DFT results

When trigonal CuCo(10-10) surface (P-3m1) (6.4 Å slab) is calculated with DFT (LDA), the net spin moment is 0.82 Bohr magnetons per atom.

Experiment gives Co (Fm-3m) a saturation moment per atom of 1.751 μB (β). We ran DFT-PBE on β-cobalt metal and found that its net spin moment is 1.66 Bohr magnetons per atom.

When the (110) surface of L10 NiFe (P4/mmm) (8.7 Å film) is calculated with DFT-PBEsol, the net spin moment is 1.68 Bohr magnetons per atom.

We ran DFT-PBE on hexagonal CoRh (P-6m2) and found that its net spin moment is 1.20 Bohr magnetons per atom.

We ran DFT-PBE on trigonal NiCrTe2 (P-3m1) and found that its net spin moment is 0.67 Bohr magnetons per atom.

When a (001) thin film of VSr2O4 (roughly 13 angstroms thick) is calculated with DFT-HSE06, the net spin moment is 0.14 Bohr magnetons per atom.

We ran DFT-r2SCAN on trigonal AlAgCo(11-20) surface (P3m1) (4.2 Å slab) and found that its net spin moment is 0.65 Bohr magnetons per atom.

In experiments on Ni2Fe (alloy, Fm-3m), the saturation moment per atom is 1.444 μB (2 K, SQUID). We ran DFT (LDA) on tetragonal Ni2Fe (I4/mmm) and found that its net spin moment is 1.27 Bohr magnetons per atom.

As measured, Mn3Ge (D0_22, I4/mmm) has a saturation moment per atom of 0.23 μB (298 K, composition Mn3.4Ge). We ran DFT-PBEsol on cubic Mn3Ge (Pm-3m) and found that its net spin moment is 1.26 Bohr magnetons per atom.

We ran DFT (LDA) on FeB-type manganese monoboride(001) surface (Pnma) (6.2 Å slab) and found that its net spin moment is 0.90 Bohr magnetons per atom.

When a sheet of CrI3 is calculated with DFT-r2SCAN, the net spin moment is 0.75 Bohr magnetons per atom.

We ran DFT-PBEsol on TiVO4 (Pmc21) and found that its net spin moment is 0.16 Bohr magnetons per atom.

When a 2D slab of rhombohedral GaTiCl6 (R3) (2-layer) is calculated with DFT-PBEsol, the net spin moment is 0.12 Bohr magnetons per atom.

As measured, NiTiO3 (R-3) has a saturation moment per atom of 0.446 μB (in a saturating field, 1.5 K, pulsed-field magnetisation). We ran DFT-r2SCAN on LiNbO3-type nickel titanium trioxide (remark: not the ground state) and found that its net spin moment is 0.40 Bohr magnetons per atom.

When Ba2ZrMnO6 (P4/mmm) is calculated with DFT-HSE06 (remark: not the ground state), the net spin moment is 0.30 Bohr magnetons per atom.

We ran DFT-PBEsol on tetragonal NiCoFe(110) surface (I4mm) (6.9 Å slab) and found that its net spin moment is 1.69 Bohr magnetons per atom.

When the (111) surface of cubic Ni (nickel) (Fm-3m) (6.1 Å slab) is calculated with DFT-PBE (remark: doubtful), the net spin moment is 0.65 Bohr magnetons per atom.

We ran DFT-r2SCAN on C38-type manganese aluminum germanide(001) surface (17.5 Å slab) and found that its net spin moment is 0.91 Bohr magnetons per atom.

We ran DFT-PBEsol on tetragonal Al2AgCo (P4/mmm) and found that its net spin moment is 0.13 Bohr magnetons per atom.

When tetragonal NbVO4(100) surface (I-4m2) (3.9 Å slab) is calculated with RPBE, the net spin moment is 0.30 Bohr magnetons per atom.

When Fe5Co2Pt2Ni (P2/m) is calculated with DFT-r2SCAN, the net spin moment is 1.97 Bohr magnetons per atom.

We ran DFT-PBE on orthorhombic Ni2PdPt(110) surface (Pmmm) (8.7 Å slab) and found that its net spin moment is 0.56 Bohr magnetons per atom.

We ran vdW-DF-cx on the (111) surface of FeCo3 (Pm-3m) (6.0 Å film) and found that its net spin moment is 1.88 Bohr magnetons per atom.

When tetragonal NiFe2(110) surface (I4/mmm) (3.5 Å slab) is calculated with DFT-PBEsol, the net spin moment is 2.15 Bohr magnetons per atom.

When Ta2MoCo (Fm-3m) is calculated with DFT-PBEsol, the net spin moment is 0.23 Bohr magnetons per atom.

Measurements on Fe3Co (phase not stated) find a saturation moment per atom of 2.5 μB (approximate peak value of Fe-Co alloys near this composition). We ran DFT-PBEsol on tetragonal Fe3Co (P4/mmm) and found that its net spin moment is 2.27 Bohr magnetons per atom.

We ran PW91 on MnCoNi2 (Pmmm) and found that its net spin moment is 1.56 Bohr magnetons per atom.

We ran SCAN on TiCoGe (P31m) and found that its net spin moment is 0.28 Bohr magnetons per atom.

We ran DFT-PBEsol on Heusler SnCo2Ti(110) surface (Fm-3m) (8.5 Å slab) and found that its net spin moment is 0.17 Bohr magnetons per atom.

When B-phase vanadium(IV) oxide(100) surface (11.5 Å slab) is calculated with DFT-r2SCAN, the net spin moment is 0.33 Bohr magnetons per atom.

We ran WC on FeNiZnSn (P4mm) and found that its net spin moment is 0.62 Bohr magnetons per atom.

We ran DFT-PBEsol on tetragonal CuFe(110) surface (P4/mmm) (8.7 Å slab) and found that its net spin moment is 1.38 Bohr magnetons per atom.